Within r2SCANh, Ruddlesden–Popper Ti2Sr3O7 is found to have a calculated energy band gap of 3.21 eV. When it is measured, the band gap is 3.2 eV (layered perovskite).

rock-salt MnO [Fm-3m] (start: HSE06) was studied in spin-polarised G0W0@HSE06, where its onset of empty d states above E_C in HSE06-based G0W0 equals 1.94 eV.

Within r2SCAN+rVV10, Li2Mo2N3S [P3m1] is found to have a ρ of 5.43 g/cm^3, an energy relative to competing phases of 106 meV atom⁻¹, a crystal binding energy relative to isolated atoms of 4.92 eV atom⁻¹ and a total density of states (TDOS) at E_F of 0.25 per eV per atom.

Y2CI2 [R-3m, No. 166] was studied in r2SCAN+D4, where its atomic volume equals 27.3 Å3/atom.

Within PBE, Ti2SF [P63/mmc, No. 194] is found to have a formation energy per atom of -1.39 eV atom⁻¹.

Within PBE, Co3Li5H12 [Im-3m, No. 229] is found to have a net magnetization of 0.00 μB/atom.

Within PBEsol, on the structure from HSEsol, MgNaAs [Pnma, No. 62] is found to have a PBEsol high-frequency dielectric constant of 9.05.

Within r2SCAN, PbRbBr3 [Pnma, No. 62] is found to have a ρ of 4.90 g/cm^3, an energy relative to competing phases of -5 meV atom⁻¹ and a crystal binding energy relative to isolated atoms of 2.98 eV atom⁻¹.

Within PBE, ZnRhTb [Pnma, No. 62] is found to have an atomic volume of 19.1 Å3/atom.

Within r2SCAN, ZrB6 [Pm-3m] (no spin) is found to have a shear modulus of 54 GPa and a modulus of elasticity of 149 GPa.

LaPuOF5 [P-6m2] was studied in r2SCAN, where its formation energy per atom equals -4.06 eV atom⁻¹.

zinc-blende MgSe (start: r²SCAN) was studied in G0W0@r2SCAN, where its lowest direct E_g^QP (G0W0 from r2SCAN) equals 4.65 eV and its energy of the minimum direct gap above E_g in r²SCAN-based G₀W₀ equals 0.00 eV. Experimentally, MgSe (F-43m) has a band gap of 4.05 eV (zinc blende, 300 K).

Within r2SCAN, ordered Hg0.2Cd0.8 [P-3m1, No. 164] is found to have an atomic volume of 22.6 Å3/atom.

Within r2SCAN+rVV10, AuHgI3 [P21, No. 4] (NSP calculation) is found to have a shear modulus of 5.5 GPa and a modulus of elasticity of 14.5 GPa.

FeRbO2 [Pna21, No. 33] was studied in r2SCAN+U, where its maximum local magnetic moment equals 3.67 μ_B, its net magnetization equals 0.00 T and its energy by which FM order is favored over the best competing order equals -332.6 meV per magnetic atom. When FeRbO2 (Pbca) is measured, the ordered moment is 3.925 μB (for Fe, neutron powder diffraction).

Within r2SCAN+rVV10, Ca5As3H [P63/mcm, No. 193] is found to have a net magnetization of 0.00 μB/atom.

Within HSE06, Mg2Ca3Li6O8 [R-3m, No. 166] is found to have a calculated smallest direct band-gap energy E_g,dir of 6.21 eV.

CoRe6B2 [Pbcn, No. 60] was studied in r2SCAN, where its formation energy per atom equals -0.10 eV atom⁻¹.

Within r2SCAN, BiPbBa4O8 [C2/m, No. 12] is found to have a formation energy per atom of -2.22 eV atom⁻¹.

TaRbSe3 [C2/m, No. 12] (NSP calculation) was studied in r2SCAN+rVV10, where its shear modulus equals 17.7 GPa and its modulus of elasticity equals 44.7 GPa.

Within HSE06, CoSbO4 [I41md, No. 109] is found to have an atomic volume of 10.1 Å3/atom.

Within r2SCAN, Be5Ir [F-43m, No. 216] is found to have a ρ of 7.55 g/cm^3, an energy relative to competing phases of -84 meV atom⁻¹, a crystal binding energy relative to isolated atoms of 4.79 eV atom⁻¹ and a total density of states (TDOS) at E_F of 0.30 per eV per atom.

ThO [Fm-3m, No. 225] was studied in r2SCAN, where its net magnetization equals 0.00 μB/atom.

RhO2H [Pmn21, No. 31] was studied in r2SCAN, where its bulk modulus B_0 equals 206 GPa.